Computed values

EuCdGeSe₄ in Ama2, no. 40 was studied in DFT-PBE (remark: in its own antiferromagnetic order), where its magnetic moment per atom equals 0.00 μB per atom.
inverse spinel nickel ferrite in Imma, no. 74 was studied in DFT-r2SCAN, where its spin magnetic moment μS on the nickel atom equals 1.56 μ_B. Experimentally, NiFe2O4 (inverse spinel, Fd-3m) has an ordered moment of 2.22 μB (for Ni, octahedral B site, neutron diffraction).
Within r²SCAN, harmonic, ZnWO4 in P2/c (remark: without LO-TO splitting) is found to have an ω_max(Γ) of 901 cm^-1. Experiment gives it a highest zone-centre phonon of 906.9 cm⁻¹ (wolframite, 298 K, highest Raman-active mode, Ag; infrared modes not listed, Raman spectroscopy).
TiOCl in Pmmn was studied in vdW-DF-cx, where its ΔEf equals -2.48 eV atom⁻¹. In the lab, TiOCl (Pmmn) shows a formation enthalpy of -180 kcal/mol, or -2.6 eV/atom (298 K).
Within SCAN, alpha-cesium chloride is found to have an elastic stiffness c33 of 44.0 GPa, an elastic stiffness c44 of 10.7 GPa and an elastic stiffness c66 of 10.7 GPa. Experiment gives CsCl (Pm-3m) a C44 of 8.04 GPa (CsCl type, single crystal, 298 K).
Within DFT-r2SCAN, potassium copper indium selenide (K₂CuIn₃Se₆) in C2/c, no. 15 is found to have a V/N of 29.4 Å³/atom. When it is measured, the volume is 28.88 Å³/atom (293 K, diffraction).
Within BEEF-vdW, C15 HfCo₂ is found to have a ΔEf of -0.33 eV atom⁻¹. Experimentally, it has a formation enthalpy of -118.2 kJ/mol (298 K, direct synthesis calorimetry).
Within optB86b-vdW, FeAl2O4 in Fd-3m is found to have an a-axis length of 8.167 Å. In experiments on FeAl2O4 (Fd-3m), a = 8.135 Å (hercynite (spinel)).